Calculated properties

| Crystal | Symmetry | System | Functional | Result | lab value |
|---|---|---|---|---|---|
| rhombohedral Ag3Na3Sb2 | R-3m | uniaxial strain ∥ [0001]: -1% | r2SCAN0 | theoretical min. direct gap 1.909 eV; elastic strain energy 0.341 meV/atom; σ (uniaxial, tension positive) -0.421 GPa | - |
| tetragonal O4SnZr | I-4m2 | (001)-plane biaxial strain: +2.4%, cell clamped out of plane | HSE | theoretical min. direct gap 4.826 eV | - |
| kesterite CZGS | I-4 | - | HSE | theoretical min. direct gap 1.999 eV | band gap = 2.11 eV (10 K, optical transmission) |
| Ti2N2O | I4/mmm | - | LDA | theoretical min. direct gap 0.916 eV | - |
| YSH | P-6m2 | +1.6% biaxial strain in the (11-20) plane, other dimensions held | HSE | theoretical min. direct gap 3.042 eV | - |
| NaAcSbH | P-6m2 | - | rVV10 | theoretical min. direct gap 0.657 eV | - |
| Na2SnZrS4 | P2/m | on the lattice of Na2SnZrSe4 | r2SCAN0 | theoretical min. direct gap 1.801 eV | - |
| rhombohedral BeTe2Zn | R3m | -1.2% (0001) biaxial strain | mBEEF | theoretical min. direct gap 2.469 eV | - |
| hexagonal zinc(II) oxide (ZnO) | P63/m | - | B1WC | theoretical min. direct gap 2.482 eV | ZnO (P63mc): band gap = 3.4 eV |
| monoclinic SSe3TeZn5 | Cm | +2% (001) biaxial strain | HSE | theoretical min. direct gap 2.036 eV | - |
| tetragonal Li3PTe4 | I-42m | - | HISS | theoretical min. direct gap 2.196 eV | - |
| trigonal Al2AsInP2 | P3m1 | +1.5% (10-10) biaxial strain | TASK | theoretical min. direct gap 2.182 eV | - |
| rhombohedral GaInO3 | R3c | +1.5% (0001) biaxial strain | SCAN+rVV10 | theoretical min. direct gap 2.213 eV | unstrained GaInO3 (β-Ga2O3 type, C2/m): band gap = 3.3 eV (approximate) |
| cubic HgMg3S4 | P-43m | - | rSCAN | theoretical min. direct gap 2.462 eV | - |
| rhombohedral CsIrS2 | R-3m | - | TASK | theoretical min. direct gap 1.160 eV | - |
| monoclinic CdMg2O4Zn | Cm | +1% (001) biaxial strain | r²SCAN | theoretical min. direct gap 1.886 eV | - |